Computed values

[BEEF-vdW] AlIn4As5 in Cm, #8, (100) in-plane biaxial strain of +0.75% (remark: doubtful: the gap is so narrow that the bands may be crossed or inverted): calculated band gap = 0.06 eV
[r²SCAN] Au2V in Immm, #71 (remark: not the ground state; doubtful: it relaxed to a cell whose proportions differ from the given one's by over 8%): calculated band gap = 0.00 eV
[evGW0@PBEsol] C10H10Cl2CdN6O2 in P-1, #2: calculated band gap = 5.43 eV
[vdW-DF3-opt1] CrB-type scandium monosilicide in Cmcm, #63: calculated band gap = 0.00 eV; vs lab value: band gap 0 eV (metallic, no gap)
[PBEsol] GaCo2Ir2Mn2Si in P-4m2, #115, (001) in-plane biaxial strain of +0.75%: calculated band gap = 0.00 eV
[HSE06] PdPtRhCr in P4mm, #99, (100) in-plane biaxial strain of -1.5%: calculated band gap = 0.00 eV
[r2SCAN+D3(BJ)] C10H14O4Pt in P-1, #2: calculated band gap = 2.61 eV
[HSEsol] Ni5Ir in P-62m, #189: calculated band gap = 0.00 eV
[TPSS] silver aluminum disulfide (AgAlS2) in P3m1, #156, sheared by +1.5% between the [1-100] and [0001] axes: calculated band gap = 1.97 eV; vs lab value: unstrained AgAlS2 (I-42d): band gap 3.13 eV (single crystal, room-temperature gap)
[HSE06] V2MoN in P4/nmm, #129: calculated band gap = 0.00 eV
[rSCAN] VNb2Ta3As3P3 in C2, #5: calculated band gap = 0.00 eV
[HSE12] In8AuAg3 in I4/m, #87: calculated band gap = 0.00 eV
[PBEsol+DMFT] MnRuZn4 in Immm (remark: not the ground state): calculated band gap = 0.00 eV
[TPSSh] UCs2O2I4 in C2/m, #12: calculated band gap = 1.99 eV
[r2SCAN+D3(BJ)] Bi3InSe6 in R-3m, R-3m order with 17% unlike pairs: calculated band gap = 0.78 eV; vs lab value: Bi1.5In0.5Se3 (alloy, R-3m): band gap 0.6 eV (film, optical)
[HSE06] V4O9 in Pnma, +1% uniaxial strain along [010] (remark: doubtful): calculated band gap = 0.75 eV
[HSEsol] InTi4N2S in P-6m2, #187, (11-20) in-plane biaxial strain of +1.2%: calculated band gap = 0.00 eV
[AM05+SOC] NiCrMo2N in P4/mmm, #123, cell parameters taken from Mo2CrPtN: calculated band gap = 0.00 eV
[AM05] GaIn3SbAs3 in R3m, #160, under 4 GPa (remark: doubtful: the gap is so narrow that the bands may be crossed or inverted): calculated band gap = 0.05 eV
[PBEsol] NiZn2O4 in Imma: calculated band gap = 0.00 eV
[HSE06] GaAsS4 in I-4, #82, cell parameters taken from InAsS4: calculated band gap = 3.23 eV
[M11] Ga2ZnGeN4 in I-42m, #121: calculated band gap = 8.46 eV; vs lab value: Ga2ZnGeN4 (alloy, P63mc): band gap 3.02 eV
[HSE06] PbMg3H2 in Cmcm, #63: calculated band gap = 0.00 eV
[SCAN0] LiGeBiS3 in P3m1, #156: calculated band gap = 2.37 eV
[PBEsol+D3(BJ)] H3Te2 in P1, #1: calculated band gap = 1.72 eV
[r²SCAN] Ti8CoPd3 in P4/mmm, +1% biaxial strain in the (110) plane: calculated band gap = 0.00 eV
[PBEsol] ε-molybdic oxide, under uniaxial strain of +3% in the [100] direction: calculated band gap = 2.34 eV; vs lab value: unstrained MoO3 (orthorhombic alpha-MoO3, Pnma): band gap 3.2 eV
[GW (G0W0@r2SCAN)] CH4N2Se in P4/nmm, #129, under 0.5 GPa: calculated band gap = 6.44 eV
[PBEsol] orthorhombic nickel monogermanide in Pnma, #62, +2% (001) biaxial strain, out-of-plane dimension fixed: calculated band gap = 0.00 eV
[PBEsol] InNi2La in Amm2, #38: calculated band gap = 0.00 eV
[HSE06+D3] Ga3In5Te4Se4 in P3m1, #156, under 6 GPa: calculated band gap = 0.85 eV
[PBEsol] cadmium tin diphosphide (CdSnP2) in Amm2, #38 (remark: doubtful: it relaxed to a cell whose proportions differ from the given one's by over 8%): calculated band gap = 0.00 eV; vs lab value: CdSnP2 (chalcopyrite, I-42d): band gap 1.17 eV